Benchmark for Ba2V2O7 (P-1)

### Static dielectric constant
| source | value | notes |
|---|---|---|
| r²SCAN | 10.2 | calculated |
| r2SCANh | 10 | calculated |
| HSE06 | 10.9 | calculated |
| measured | 7 | ceramic, microwave frequency |

### Band gap
| source | value | notes |
|---|---|---|
| G0W0 with spin-orbit coupling | 6.05 eV | calculated |
| r2SCAN+U | 3.95 eV | calculated |
| an optimally tuned hybrid with spin-orbit coupling | 6.04 eV | calculated |
| HSE06 | 5.15 eV | calculated |
| r²SCAN | 3.92 eV | calculated |
| DD-RSH-CAM with spin-orbit coupling | 7.21 eV | calculated |
| r2SCANh | 4.90 eV | calculated |
| measured | 3.09 eV | powder, UV-visible absorption edge |